Computed values

Calculations on trigonal V2CN [P-3m1, #164] with a learned potential, on a structure that the potential relaxed and DFT didn't yield an equilibrium volume V_0 from ML force field relaxation only (no DFT relaxation) of 8.70 Å3/atom, an E_f (MLIP energy and geometry, not DFT-relaxed) of -0.691 eV atom⁻¹ and a MLP-predicted formation energy with respect to competing phases for a structure relaxed by the MLP only, without DFT of 173 meV/atom.
Calculations on tetragonal Mg2Pd2Tl [P4/mbm, #127] with a learned potential, on a structure that the potential relaxed and DFT didn't yield an equilibrium volume V_0 from ML force field relaxation only (no DFT relaxation) of 17.60 Å3/atom, an E_f (MLIP energy and geometry, not DFT-relaxed) of -0.534 eV atom⁻¹ and a MLP-predicted formation energy with respect to competing phases for a structure relaxed by the MLP only, without DFT of 76 meV/atom.
With a learned potential, on a structure that the potential relaxed and DFT didn't, we obtain for tetragonal LiLa3Lu2Si2O12 [I41/acd, #142] an equilibrium volume V_0 from ML force field relaxation only (no DFT relaxation) of 13.39 Å3/atom, an E_f (MLIP energy and geometry, not DFT-relaxed) of -3.606 eV atom⁻¹ and a MLP-predicted formation energy with respect to competing phases for a structure relaxed by the MLP only, without DFT of 58 meV/atom.
Calculations on cubic Ti6Os4Be13 [Im-3, #204] with a learned potential, on a structure that the potential relaxed and DFT didn't yield an equilibrium volume V_0 from ML force field relaxation only (no DFT relaxation) of 11.79 Å3/atom, an E_f (MLIP energy and geometry, not DFT-relaxed) of -0.065 eV atom⁻¹ and a MLP-predicted formation energy with respect to competing phases for a structure relaxed by the MLP only, without DFT of 422 meV/atom.
Calculations on Sc3Hf2TiC4 [C2/m] with a learned potential, on a structure that the potential relaxed and DFT didn't yield an equilibrium volume V_0 from ML force field relaxation only (no DFT relaxation) of 14.66 Å3/atom, an E_f (MLIP energy and geometry, not DFT-relaxed) of -0.743 eV atom⁻¹ and a MLP-predicted formation energy with respect to competing phases for a structure relaxed by the MLP only, without DFT of 70 meV/atom.
With a learned potential, on a structure that the potential relaxed and DFT didn't, we obtain for tetragonal HfZr2Se [P42/n, #86] an equilibrium volume V_0 from ML force field relaxation only (no DFT relaxation) of 19.98 Å3/atom, an E_f (MLIP energy and geometry, not DFT-relaxed) of -0.739 eV atom⁻¹ and a MLP-predicted formation energy with respect to competing phases for a structure relaxed by the MLP only, without DFT of 73 meV/atom.
With a learned potential, on a structure that the potential relaxed and DFT didn't, we obtain for tetragonal KPt3Ga4 [P4/mmm, #123] an equilibrium volume V_0 from ML force field relaxation only (no DFT relaxation) of 18.85 Å3/atom, an E_f (MLIP energy and geometry, not DFT-relaxed) of -0.464 eV atom⁻¹ and a MLP-predicted formation energy with respect to competing phases for a structure relaxed by the MLP only, without DFT of 122 meV/atom.
With a learned potential, on a structure that the potential relaxed and DFT didn't, we obtain for orthorhombic PdPtZnSi [Cmcm, #63] an equilibrium volume V_0 from ML force field relaxation only (no DFT relaxation) of 15.03 Å3/atom, an E_f (MLIP energy and geometry, not DFT-relaxed) of -0.454 eV atom⁻¹ and a MLP-predicted formation energy with respect to competing phases for a structure relaxed by the MLP only, without DFT of 200 meV/atom.
Calculations on monoclinic Zr13N15 [C2/m, #12] with a learned potential, on a structure that the potential relaxed and DFT didn't yield an equilibrium volume V_0 from ML force field relaxation only (no DFT relaxation) of 12.78 Å3/atom, an E_f (MLIP energy and geometry, not DFT-relaxed) of -1.706 eV atom⁻¹ and a MLP-predicted formation energy with respect to competing phases for a structure relaxed by the MLP only, without DFT of 98 meV/atom.
With a learned potential, on a structure that the potential relaxed and DFT didn't, we obtain for rhombohedral Sn9Ta7N24 [R-3, #148] an equilibrium volume V_0 from ML force field relaxation only (no DFT relaxation) of 12.26 Å3/atom, an E_f (MLIP energy and geometry, not DFT-relaxed) of -0.282 eV atom⁻¹ and a MLP-predicted formation energy with respect to competing phases for a structure relaxed by the MLP only, without DFT of 230 meV/atom.
With a learned potential, on a structure that the potential relaxed and DFT didn't, we obtain for Li6Rh7Ir2 [P-3c1] an equilibrium volume V_0 from ML force field relaxation only (no DFT relaxation) of 14.14 Å3/atom, an E_f (MLIP energy and geometry, not DFT-relaxed) of 0.013 eV atom⁻¹ and a MLP-predicted formation energy with respect to competing phases for a structure relaxed by the MLP only, without DFT of 136 meV/atom.
Calculations on triclinic La4Ti3O12 [P-1, #2] with a learned potential, on a structure that the potential relaxed and DFT didn't yield an equilibrium volume V_0 from ML force field relaxation only (no DFT relaxation) of 12.91 Å3/atom, an E_f (MLIP energy and geometry, not DFT-relaxed) of -3.623 eV atom⁻¹ and a MLP-predicted formation energy with respect to competing phases for a structure relaxed by the MLP only, without DFT of 52 meV/atom. When La4Ti3O12 (R-3) is measured, the volume is 12.33 Å³/atom (diffraction).